DFT results

Q: What does PET-OMat-S (machine-learned potential) give for Cd3Sn2SSe4 [Imm2] (lattice fixed to that of Zn2Cd3SSe4) (remark: without LO-TO splitting)?
A: The highest optical phonon frequency at Γ is 282 1/cm.

Q: What does GGA-PBEsol give for Ni3Ta [Pmmn]?
A: The volume is 11.9 Å³ per atom.
Experiment gives Ni3Ta (Pmmn) a volume of 12.22 Å³/atom (diffraction).

Q: What does HSE give for Ca4N2ClI [R-3m] ((11-20) in-plane biaxial strain of -1.2%) (remark: without LO-TO splitting)?
A: The highest optical phonon frequency at Γ is 503 1/cm.

Task: estimate the r2SCAN+SOC result for CuAu2SrGe [Imm2].
Answer: DOS within ~0.2 eV of EF 0.398 states/eV per atom

Task: estimate the SevenNet-0 (machine-learned potential) result for Ti2CAs [R-3m] (remark: doubtful: it relaxed to a cell whose proportions differ from the given one's by over 8%).
Answer: θD from elastic constants 483.2 K

Q: What does LDA give for ZnK2MgF6 [Fm-3m]?
A: The ΔEf is -3.25 eV atom⁻¹.

Task: estimate the r2SCAN+D4 result for CdBeSe2 [P-4m2].
Answer: volume 22.2 Å³ per atom

Task: estimate the vdW-DF3-opt1 result for AuSr2As [R-3m].
Answer: ΔEf -0.96 eV atom⁻¹

Q: What does r²SCAN give for Cd3ZnSe4 [Amm2]?
A: The ΔEf is -0.77 eV atom⁻¹.

Q: What does GGA-PBEsol give for AgYSn2 [P4/mmm] (on the lattice of MgYSn2) (remark: without LO-TO splitting)?
A: The highest optical phonon frequency at Γ is 175 1/cm.

Q: What does HSE give for Hf4PbSiAs6 [I-42m]?
A: The DOS within ~0.4 eV of EF is 0.343 states/eV per atom.

Task: estimate the r²SCAN result for β-cristobalite silica [I-42d].
Answer: volume 15.0 Å³ per atom
In the lab, SiO2 (P3221) shows a volume of 13.03 Å³/atom (diffraction).

Task: estimate the BLYP result for CrTi4 [I4/m] ((001) in-plane biaxial strain of -3%).
Answer: DOS within ~0.2 eV of EF 1.533 states/eV per atom, ΔE vs. the undeformed cell 18.89 meV/atom and mean in-plane stress σ∥ (positive = tensile) -6.154 GPa

Task: estimate the r²SCAN result for WMoTa10 [C2/m].
Answer: DOS within ~0.4 eV of EF 1.087 states/eV per atom

Q: What does PBEsol+DMFT give for NbTa2Ge6 [C222]?
A: The largest paramagnetic-state d-shell local moment at long times is 0.046 Bohr magnetons, the maximum short-time (τ = 0) d-shell moment is 1.726 Bohr magnetons and the quasiparticle mass enhancement is 1.026.

Task: estimate the PET-OMat-S (machine-learned potential) result for WMoNi2Ge4Si4 [C222] (lattice fixed to that of Ti2MoWGe4Si4) (remark: doubtful: the cells may differ in a second way, such as a distortion that only some of them made, so their differences needn't come from the stated change; without LO-TO splitting).
Answer: highest optical phonon frequency at Γ 329 1/cm

Q: What does BLYP give for In4GeSb2S [I-42m] (remark: doubtful: it includes the strain energy of another functional's geometry)?
A: The ΔEf is -0.21 eV atom⁻¹.

Task: estimate the r²SCAN result for antiperovskite InSc3N [Pm-3m] (uniaxial [111] strain of -3%, laterally clamped).
Answer: softest optical mode frequency at q = 0 (negative if unstable) 156.3 1/cm

Task: estimate the HSE06+BSE result for N (nitrogen) [Immm] (under 6 GPa pressure).
Answer: ground-state direct-exciton binding energy 4.483 eV, EX (lowest bright state) 7.250 eV and index of refraction at 589 nm (excitons included) 1.601
When N2 (solid) at ambient pressure is measured, the refractive index is 1.22 (at 488 nm, 60 K).

Task: estimate the r²SCAN result for Rb2Zn2OSe2 [C2/m] (remark: without LO-TO splitting).
Answer: highest optical phonon frequency at Γ 652 1/cm

Q: What does r²SCAN give for ferroelectric lithium niobate [R3c] (uniaxial [0001] strain of +2.4%, laterally clamped)?
A: The ΔE vs. the undeformed cell is 4.436 meV/atom and the tension-positive uniaxial stress is 5.495 GPa.

Task: estimate the GGA-PBEsol result for TaIrPdNi [I-4m2].
Answer: volume 14.0 Å³ per atom

Q: What does AM05 give for CuAlS2 (copper aluminum disulfide) [P-4m2] (under 6 GPa pressure)?
A: The computed minimum vertical band gap is 1.964 eV.
Experimentally, CuAlS2 (I-42d) at ambient pressure has a band gap of 3.58 eV (single crystal, A exciton series limit, low temperature, exciton reflectivity).

Q: What does LC-ωPBE give for Ga6P2AsSb3 [P3m1]?
A: The computed Eg is 4.40 eV.